Computed values

TaW (space group Cmm2), (010) surface, 9.2 Å film
functional: EAM (force field)
γ<sub>surf</sub>: 2.2 J/m²

Hf<sub>3</sub>S<sub>4</sub>Se<sub>2</sub>, V<sub>S</sub> (q = 0) (site 2 of 2) in a sheet, 27-atom cell, from the pure elements
functional: PET-OMat-S (machine-learned potential)
formation enthalpy: 3.3 eV

ordered Ge<sub>1.5</sub>Si<sub>1.5</sub>N<sub>4</sub> (space group C2), V<sub>N</sub> (q = 0) (site 3 of 4), 28-atom cell
functional: TPSS
maximum site-projected spin moment: 0.212 Bohr magnetons

LiCl (space group P3m1), Se<sub>Cl</sub>, 1 in 18
functional: DFT-PBE
calculated widest gap in the density of states around E<sub>F</sub>: 3.796 eV
calculated energy of the lowest unoccupied state relative to the highest occupied state: 0.526 eV
expt.: undoped LiCl (Fm-3m): band gap = 9.4 eV

GeSb<sub>2</sub>Se<sub>2</sub>Te<sub>2</sub> (space group R3m)
functional: rVV10
V/N: 30 Å³ per atom

MgCa<sub>3</sub>F<sub>8</sub> (space group Pm-3m)
functional: DFT (LDA)
remark: doubtful: it includes the strain energy of another functional's geometry
CaF<sub>2</sub>–MgF<sub>2</sub> mixing energy (Fm-3m endmembers as reference): 28.57 meV/atom

ordered In<sub>0.4</sub>Al<sub>0.6</sub>P<sub>0.4</sub>As<sub>0.6</sub> (space group R3m)
functional: DFT (LDA)
V/N: 23 Å³ per atom

NiMn<sub>3</sub>Te<sub>4</sub> (space group P2/m), Sb<sub>Te</sub> (next to 5 Mn and 1 Ni), 6.25% Sb
functional: DFT-PBE
density of states within about 0.4 eV of the Fermi energy: 0.686 states/eV per atom
spin polarization ratio near the Fermi energy: -8.72 %
net μ<sub>spin</sub> per cell: 43.37 Bohr magnetons
maximum site-projected spin moment: 3.809 Bohr magnetons